Th(NO3)2(OH)2·2H2O (C2/c): calculated and measured properties

### Volume
| source | value | notes |
|---|---|---|
| hybrid DFT (HSE06) | 10.08 Å³/atom | calculated |
| r2SCAN+rVV10 | 9.38 Å³/atom | calculated |
| experiment | 9.71 Å³/atom | 110 K, diffraction |